Simulation summary

- Y2ZrAg3 [P-3m1]: r²SCAN theoretical density 7.276 g/cm3, avg. NN distance r_NN 3.022 Å, lattice parameter a 5.032 Å, cell length c 6.169 Å, average distance from the Ag site to the atoms in its nearest-neighbour shell 3.236 Å
- Ge₃RhY [I4mm, #107]: r²SCAN theoretical density 7.209 g/cm3, avg. NN distance r_NN 2.541 Å, lattice parameter a 4.345 Å, cell length c 9.999 Å, mean distance d_avg of the 5 nearest atoms from the Rh site 2.404 Å
- SnN2 [Pa-3]: r²SCAN theoretical density 7.384 g/cm3, avg. NN distance r_NN 1.725 Å, lattice parameter a 5.091 Å, mean distance d_avg of the 6 nearest atoms from the Sn site 2.202 Å; vs expt.: a = 5.068 Å
- HfLiPbRh [F4̄3m, #216]: r²SCAN theoretical density 12.07 g/cm3, avg. NN distance r_NN 2.808 Å, lattice parameter a 6.485 Å, mean distance d_avg of the 8 nearest atoms from the Pb site 2.808 Å
- InTa [P2₁3, #198]: r²SCAN theoretical density 12.29 g/cm3, avg. NN distance r_NN 2.812 Å, lattice parameter a 5.427 Å, mean distance d_avg of the 13 nearest atoms from the In site 3.114 Å
- Ge₄SSe₂Sn₂Te₃ [Cm, #8]: GGA-PBEsol theoretical density 6.026 g/cm3, avg. NN distance r_NN 2.749 Å, lattice parameter a 21.88 Å, cell parameter along the b axis 4.114 Å, cell length c 7.103 Å, β (conventional cell) 108.4 deg
- ClF₃H₂Na₂ [Pm, #6]: r²SCAN theoretical density 2.073 g/cm3, avg. NN distance r_NN 1.461 Å, lattice parameter a 4.825 Å, cell parameter along the b axis 3.614 Å, cell length c 6.457 Å, β (conventional cell) 92.45 deg
- C₆MgN₆O₆Pb₂ [R3̄, #148]: HSE theoretical density 4.984 g/cm3, avg. NN distance r_NN 1.475 Å, lattice parameter a 6.840 Å, mean distance d_avg of the 9 nearest atoms from the Pb site 2.785 Å
- VMoP2 [Pmm2], 3 + 3 superlattice: r²SCAN theoretical density 6.261 g/cm3, avg. NN distance r_NN 2.406 Å, lattice parameter a 3.151 Å, cell parameter along the b axis 9.547 Å, cell length c 5.523 Å, mean separation ⟨d⟩ between molybdenum and its 6 closest neighbors 2.447 Å
- AlCV₂ [R3̄m, #166]: r²SCAN theoretical density 4.843 g/cm3, avg. NN distance r_NN 2.198 Å, lattice parameter a 2.894 Å, cell length c 19.98 Å, minimum pair distance r_min around V sites 2.002 Å; vs expt.: AlCV2 (P63/mmc): density = 4.81 g/cm³ (polycrystal)
- TaNb3RuN5 [P3m1]: GGA-PBEsol theoretical density 9.906 g/cm3, avg. NN distance r_NN 2.172 Å, lattice parameter a 2.932 Å, cell length c 14.20 Å, mean distance d_avg of the 6 nearest atoms from the Ru site 2.290 Å
- Mg3AlGaO6 [R3m]: r²SCAN theoretical density 3.716 g/cm3, avg. NN distance r_NN 1.936 Å, lattice parameter a 3.178 Å, cell length c 40.70 Å, mean distance d_avg of the 6 nearest atoms from the Al site 2.046 Å
- SSe₂TeZn₄ [C2/m, #12]: r²SCAN theoretical density 6.126 g/cm3, avg. NN distance r_NN 2.563 Å, lattice parameter a 12.71 Å, cell parameter along the b axis 3.761 Å, cell length c 6.677 Å, β (conventional cell) 100.3 deg
- AuCuF₆ [R3̄, #148]: r²SCAN theoretical density 5.541 g/cm3, lattice parameter a 5.328 Å, cell length c 13.70 Å, mean distance d_avg of the 6 nearest atoms from the Cu site 1.943 Å
- AuBaZn₂ [R3̄m, #166]: r²SCAN theoretical density 7.707 g/cm3, avg. NN distance r_NN 2.809 Å, lattice parameter a 4.484 Å, cell length c 17.27 Å, mean distance d_avg of the 6 nearest atoms from the Au site 2.630 Å
- GaIn₃N₆Sc₂ [P3m1, #156]: r²SCAN theoretical density 6.977 g/cm3, avg. NN distance r_NN 2.252 Å, lattice parameter a 3.221 Å, cell length c 15.58 Å, mean distance d_avg of the 6 nearest atoms from the Ga site 2.196 Å
- MoSnPtS6 [Cm]: r2SCAN+rVV10 theoretical density 5.392 g/cm3, avg. NN distance r_NN 2.393 Å, lattice parameter a 18.86 Å, cell parameter along the b axis 3.502 Å, cell length c 5.616 Å, β (conventional cell) 91.94 deg
- Zr2As2O [C2/m]: r²SCAN theoretical density 5.779 g/cm3, avg. NN distance r_NN 2.318 Å, lattice parameter a 11.79 Å, cell parameter along the b axis 5.390 Å, cell length c 7.211 Å, β (conventional cell) 119.1 deg
- Ni₂Ti [Fd3̄m, #227], uniaxial strain ε = -1.6% along [001]: r²SCAN theoretical density 7.522 g/cm3, avg. NN distance r_NN 2.465 Å, shortest center-to-vertex distance in the Ni coordination polyhedron 2.337 Å, maximum distance from Ni to its first-shell neighbors 2.362 Å, average transverse strain 0.522 %
- AsBa₄Cl₅ [Immm, #71]: HSE theoretical density 3.618 g/cm3, avg. NN distance r_NN 3.137 Å, lattice parameter a 4.812 Å, cell parameter along the b axis 8.663 Å, cell length c 17.65 Å, mean separation ⟨d⟩ between chlorine and its 4 closest neighbors 3.197 Å
- O₂Zn [Pa3̄, #205], under biaxial strain of -3% in the (001) plane: r²SCAN theoretical density 5.770 g/cm3, avg. NN distance r_NN 1.662 Å, shortest center-to-vertex distance in the Zn coordination polyhedron 2.037 Å, maximum distance from Zn to its first-shell neighbors 2.146 Å, ε_⊥ (normal to the (001) plane) 2.988 %; vs expt.: unstrained O2Zn (Pa-3): density = 5.5 g/cm³
- BHfNi₂Rh₃Ti₂ [Amm2, #38]: r²SCAN theoretical density 9.976 g/cm3, avg. NN distance r_NN 2.380 Å, lattice parameter a 2.964 Å, cell parameter along the b axis 11.78 Å, cell length c 6.784 Å, mean separation ⟨d⟩ between hafnium and its 13 closest neighbors 2.774 Å
- AsNbSb₃Ta₃ [Cm, #8]: r²SCAN theoretical density 11.06 g/cm3, avg. NN distance r_NN 2.683 Å, lattice parameter a 12.69 Å, cell parameter along the b axis 3.635 Å, cell length c 7.311 Å, β (conventional cell) 106.6 deg
- CrCuTe4 [P2/m]: r²SCAN theoretical density 6.410 g/cm3, avg. NN distance r_NN 2.655 Å, lattice parameter a 5.645 Å, cell parameter along the b axis 3.970 Å, cell length c 7.238 Å, β (conventional cell) 91.26 deg